| formula | symmetry | case | observed | method | remark | theoretical E_gap [eV] |
|---|---|---|---|---|---|---|
| ordered Na₀.₈K₀.₂H | R3̄m | - | - | SCAN+rVV10 | - | 3.93 |
| TiTaMnNi | F4̄3m | under biaxial strain of +1% in the (001) plane, other dimensions fixed | - | hybrid DFT (HSE06) | - | 0.00 |
| PtPdCuSn | I4̄m2 | - | - | r2SCAN+SOC | - | 0.00 |
| ScSb₂InO₆ | R3 | - | - | hybrid DFT (HSE06) | - | 4.44 |
| Y2CuSn | P4/mmm | on the lattice of Y2AgSn | - | hybrid DFT (HSE06) | - | 0.00 |
| TiAgZn₂ | Fm3̄m | - | - | r2SCAN+SOC | - | 0.00 |
| WMo₅N₃ | P3m1 | - | - | hybrid DFT (HSE06) | - | 0.00 |
| YBiV₂O₈ | I4̄m2 | - | Bi0.5Y0.5VO4 (alloy, I41/amd): band gap 2.7 eV (diffuse reflectance onset) | rev-vdW-DF2+U | - | 2.82 |
| ZrSe₂I₂ | C2/m | (001)-plane biaxial strain: +1% | - | evGW@r2SCAN | - | 2.60 |
| YTlGeBr₆ | P312 | - | - | SOGGA11-X | - | 5.69 |
| CoNi2Mn | R-3m | - | - | hybrid DFT (HSE06) | - | 0.00 |
| GaAl₃PNAs₂ | Cm | - | - | HSE12 | - | 0.78 |
| Au5InSb | P4/mmm | on the lattice of Pd5InSb | - | hybrid DFT (HSE06) | - | 0.00 |
| ordered Cd₂Se₀.₅S₀.₅Po | I4̄ | - | - | rVV10 | - | 0.00 |
| ordered MgSe₀.₁₂₅S₀.₁₂₅Te₀.₇₅ | Pm | under uniaxial strain of +2% in the [010] direction, other dimensions fixed | - | hybrid DFT (HSE06) | - | 3.20 |
| ordered Mg₀.₇₅Cd₀.₂₅Te₀.₂₅S₀.₇₅ | R3m | ε_[112̄0] = -1%, uniaxial | - | hybrid DFT (HSE06) | - | 2.53 |
| ordered In₀.₅Ga₀.₅P | P3m1 | - | In0.5Ga0.5P (alloy, F-43m): band gap 1.9 eV (298 K, direct, random alloy (disordered Ga/In)) | DD-r2SCANH | - | 1.48 |
| Si₃C | C2/m | under biaxial strain of +1.5% in the (001) plane, other dimensions fixed | - | r2SCAN-L | - | 0.00 |
| Au₃In | Pmmn | under biaxial strain of +1.5% in the (001) plane, other dimensions fixed | - | hybrid DFT (HSE06) | - | 0.00 |
| Sr2Lu2Cu2Se3S3 | Cm | - | - | optB88-vdW | - | 1.21 |
| TaP | Cmcm | - | TaP (I41md): band gap 0 eV (metallic, no gap) | hybrid DFT (HSE06) | - | 0.00 |
| Fe₂Ga₂Si | C2/m | - | - | PBEsol+DMFT | - | 0.00 |
| BaCu₂GeS₄ | P3₁21 | under biaxial strain of +1.6% in the (0001) plane, other dimensions fixed | unstrained BaCu2GeS4 (P3121): band gap 2.47 eV (powder) | hybrid DFT (HSE06) | - | 2.29 |
| Cd₃Zn₃S₂Te₄ | P3m1 | shear strain of +3.38% between the [11̄00] and [0001] directions | - | evGW0@r2SCAN | - | 1.10 |
| Cs₂PtCl₂Br₂ | Pmm2 | under biaxial strain of -3% in the (001) plane, other dimensions fixed | - | hybrid DFT (HSE06) | - | 3.33 |
| ZrAuAl | F4̄3m | (001)-plane biaxial strain: +2% | - | HSE12 | - | 0.84 |
| beta-Ga2O3 | C2/m | +1.5% biaxial strain in the (010) plane | unstrained Ga2O3 (C2/m): band gap 4.8 eV | DD-r2SCANH | - | 5.26 |
| BaSrBi10 | C2/m | +4.5% shear strain between [010] and [100] | - | HISS | doubtful: it relaxed to a cell whose proportions differ from the given one's by over 8% | 0.00 |
| Cs2K2ZnP2 | R-3m | +0.75% biaxial strain in the (11-20) plane | - | HSEsol | - | 1.49 |
| TlAlPAs | R3m | - | - | HSE03 | - | 0.67 |
| GeSb₂Se₄ | R3̄m | ε_[0001] = -2.25%, uniaxial | - | PBE0 | - | 0.79 |
| CuRhPt₄Al₆ | I4/mmm | - | - | BEEF-vdW | - | 0.00 |